Computed values

Compound, Symmetry, Case, experiment, Functional, Remark, Theoretical band-gap energy [eV]
SmNaP2S6, "P21/c, #14", on the r2SCAN structure, -, G0W0@HSE06, 4f levels left out, 4.69
AgTlTe2, "I-4m2, #119", -, AgTlTe2 (phase not stated): band gap = 0.6 eV, r²SCAN0, -, 0.00
bowieite (Rh2S3), -, on the r2SCAN structure, "band gap = 0.8 eV (300 K, thermal activation)", CAM-B3LYP, -, 3.67
defect chalcopyrite In2CdTe4, "I-4, #82", on the r2SCAN+rVV10 structure, band gap = 1.27 eV (optical absorption), HSE06 with spin-orbit coupling, -, 1.36
PbTlI3, "Cmcm, #63", on the r2SCAN+rVV10 structure, band gap = 2.3 eV, PBE0, -, 3.39
SrN2O6, "Pa-3, #205", -, -, PBE0, -, 6.77
CdBi2S4, "C2/m, #12", -, -, revPBE+D3, -, 1.28
MgS, F-43m, -, -, RPBE, -, 3.45
zircon-type ScPO4, "I41/amd, #141", -, "optical gap = 7.0 eV (single crystal, excitonic)", DFT (r2SCAN), -, 5.19
FeCuSe2, "P-42m, #111", -, -, HSE06+D3, D3 may have made this false, 1.51
SnP2S6, "R3, #146", on the r2SCAN+rVV10 structure, "band gap = 2.3 eV (layered rhombohedral R3, single crystal, UV-Vis-NIR transmission)", B3LYP, it relaxed far from the starting structure, 2.44
alpha-FeP4, "P21/c, #14", on the r2SCAN structure, "band gap = 0.32 eV (monoclinic, 300 K, thermal gap, twice the resistivity activation energy, resistivity vs temperature)", hybrid DFT (HSE06), -, 2.04
CdP4, "P21/c, #14", -, "band gap = 1.15 eV (monoclinic, polycrystal, thermal gap from electrical measurements, resistivity and Hall constant)", revPBE, -, 0.64
Nd10OSe14, "I41/acd, #142", -, -, r²SCAN+rVV10, 4f levels left out, 1.72
mullite-type Fe4Bi2O9, -, on the r2SCAN+U structure, "optical gap = 2.13 eV (mullite-type, powder, direct transition, calcined above 873 K, diffuse reflectance)", PBE0, -, 4.36
KAsSe2, Cc, on the r2SCAN+rVV10 structure, -, an optimally tuned hybrid with spin-orbit coupling, -, 2.89
Pb7O4(BO3)Br3, C2/c, -, -, hybrid DFT (HSE06), -, 2.95
Sn2Ga2S5, "Pna21, #33", -, Sn2Ga2S5 (orthorhombic): band gap = 2.14 eV, r²SCANh, -, 2.47
Cs2In2(Te4O10)(TeO3)2, P-1, -, -, DFT (PBEsol), -, 2.96
rock-salt BaSe, -, on the r2SCAN+rVV10 structure, band gap = 3.58 eV, "r²SCAN+rVV10's gap plus its shift to 300 K, by r²SCAN's harmonic phonons, and in part a learned potential's expansion of a structure that it relaxed and DFT didn't", -, 2.12
ZnErCsTe3, "Cmcm, #63", on the r2SCAN+rVV10 structure, "band gap = 2.12 eV (orthorhombic, approximate)", B3LYP, 4f levels left out, 2.51
perovskite MgKF3, "Pm-3m, #221", -, -, PBE0, -, 10.23
hematite (Fe2O3), -, -, band gap = 2.2 eV (hematite), HSEsol, -, 3.32
matlockite-type LaOCl, -, on the r2SCAN structure, -, DD-RSH-CAM with spin-orbit coupling, -, 6.93
Ag2GeS3, Cmc21, -, band gap = 1.98 eV (optical absorption edge), MS2, -, 0.82
TiOCl, "Pmmn, #59", -, band gap = 1.8 eV, HSEsol, -, 2.09
columbite-type Nb2NiO6, -, on the r2SCAN+U structure, band gap = 2.2 eV (columbite-type orthorhombic), r²SCAN0, -, 5.43
CdSc2S4, Fd-3m, -, "optical gap = 2.3 eV (spinel, optical absorption)", revPBE, -, 1.05
PbMg2, "Fm-3m, #225", -, -, LAK, -, 0.00
PbCrO4, P21/c, on the r2SCAN structure, band gap = 2.3 eV, mTASK, -, 2.44
B2 TlBr, -, on the r2SCAN+rVV10 structure, band gap = 2.68 eV (CsCl type), r²SCANh, -, 2.69
pseudo-hollandite Cr5TlSe8, -, on the r2SCAN structure, -, PBE0, -, 1.53